First-principles data

At the PBE, from the optical spectrum level, SrCaPd in Pnma (wavelength: 633, thickness: 10) shows a plasma frequency ωp of the free electrons of 2.61 eV. According to r2SCAN+rVV10, copper ditelluride in P-3m1, #164 has a net transport spin polarization along the majority-spin direction of 0.0 %, a vF (rms) of 10.19 10⁵ m/s, a minimum plasma frequency over all directions of 6.93 eV, a bulk resistivity times mean free path, ρ0λ of 9.3 10⁻¹⁶ Ω m², a product of bulk resistivity and mean free path along the most favourable axis of 7.7 10⁻¹⁶ Ω m² and a ρλ along the worst axis of 10.4 10⁻¹⁶ Ω m². At the r2SCAN level, K2Sn2BiAs in Pmn21 shows a net magnetic moment μ of 0.00 μB per atom. According to r2SCAN+rVV10, cesium sulfide in P6₃/mmc, #194 has a net magnetic moment μ of 0.00 μB per atom. At the r2SCAN+rVV10 level, YAgHg in Pmmm, #47 shows a net transport spin polarization along the majority-spin direction of 0.0 %, a vF (rms) of 5.26 10⁵ m/s, a minimum plasma frequency over all directions of 3.52 eV, a bulk resistivity times mean free path, ρ0λ of 17.7 10⁻¹⁶ Ω m², a product of bulk resistivity and mean free path along the most favourable axis of 13.3 10⁻¹⁶ Ω m² and a ρλ along the worst axis of 22.9 10⁻¹⁶ Ω m². According to r2SCAN, for the best-conducting or the mean polarisation, PdTe₃Se₂ in P-3m1, #164 (wavelength: 633, thickness: 10) (remark: above a zero of ε1 at 5.86 eV that is too damped to count) has a ħω_p of the lowest plasmon (most conductive polarisation or polarisation average) of 20.05 eV. At the PBEsol, quasi-harmonic to first order level, Ru3Sn7 in Im-3m shows a mean linear thermal expansivity at 300 K calculated with the PBEsol functional of 9.7 ppm/°C, a linear thermal expansivity α averaged from 300 K to 1000 K using the PBEsol functional of 10.0 ppm/°C, a PBEsol Grüneisen parameter γ at 300 K of 1.79 and a thermal pressure coefficient αK_T at 300 K (PBEsol) of 3.52 MPa/K. At the r2SCAN+rVV10 level, RbAuTe in Cmcm, #63 shows an average volume per atom of 36.8 Å³/atom. In the lab, RbAuTe (P63/mmc) shows a volume of 32.81 Å³/atom (diffraction). At the PBEsol level, cubic NiP2 in Pa-3 shows a net magnetic moment μ of 0.00 μB per atom. At the r2SCAN+rVV10 level, brannerite-type zinc metavanadate shows a maximum Brillouin figure of merit n⁷p²/(ρv) of 2367 10⁻⁹ m² s/kg, a pressure dependence of the mean index of refraction d⟨n⟩/dP of 19.50 10⁻³ per GPa, a maximum stress-optic coefficient of 28.4 per TPa and a maximum acousto-optical figure of merit n⁶p²/(ρv³) for longitudinal sound waves of 59.43 10⁻¹⁵ s³/kg. At the r2SCAN level, K₄Nb₃SbO₁₂ in R-3m, #166 (nonmagnetic calculation) shows a density of 4.91 g/cm3 and a cohesive energy of the solid of 5.49 eV atom⁻¹. At the HSE06, of the electrons alone, at long wavelengths level, orthorhombic perovskite calcium zirconate shows an index of refraction of 2.001 and an optical birefringence of 0.016. Experimentally, it has a refractive index of 2.06 (orthorhombic perovskite, at 589 nm, greatest principal value). At the HSE06 level, Hg2Nb2O7 in Fd-3m shows a calculated smallest direct band-gap energy Eg,dir of 2.63 eV and a calculated Eg (with SOC) of 1.97 eV. In experiments on it, the band gap is 1.8 eV (n-type electrode). At the DD-r2SCANH level, Li3H2F in P-3m1 shows a calculated Eg of 7.19 eV. At the r2SCAN+rVV10 level, SrSbSe₂F in P2₁/c, #14 shows a ΔEf of -1.93 eV atom⁻¹. According to r2SCAN+rVV10, for one domain at 0 K, KI₂O₅F in P2₁, #4 has a magnitude of d33 along [001] of 0.0 pC/N. At the HSE06 level, TlAlF4 in I4/mcm (remark: without LO-TO splitting) shows a highest-frequency Γ mode without LO–TO splitting of 650 cm^-1. At the HSE06 level, Ga₂(NH₂)Cl₄ in P1, #1 shows a calculated Eg of 4.84 eV. According to r2SCAN+rVV10, V₅BeB₃P₃ in P3m1, #156 has a density of 5.10 g/cm3, an energy relative to the most stable decomposition products of 51 meV/atom, a cohesive energy of the solid of 5.62 eV atom⁻¹ and a density of states at the Fermi level of 0.38 per eV per atom. According to r2SCAN+rVV10, KTlCl₂ in I4/mmm, #139 has an average volume per atom of 26.8 Å³/atom. According to r2SCAN+rVV10, thallium bismuth sulfide in R-3m, #166 has a density of 7.41 g/cm3, an energy relative to the most stable decomposition products of -23 meV/atom and a cohesive energy of the solid of 3.26 eV atom⁻¹. According to PBEsol, MgCdAs in F-43m, #216 has a ΔEf of -0.12 eV atom⁻¹. At the r2SCAN, of the electrons alone, at long wavelengths level, CsLiHfZrS₅ in Cm, #8 shows an optical birefringence of 0.566 and an index of refraction of 2.222. According to r2SCAN+rVV10, RaBaPd in P213 has a density of 6.21 g/cm3, an energy relative to the most stable decomposition products of 41 meV/atom, a cohesive energy of the solid of 3.13 eV atom⁻¹ and a density of states at the Fermi level of 0.21 per eV per atom.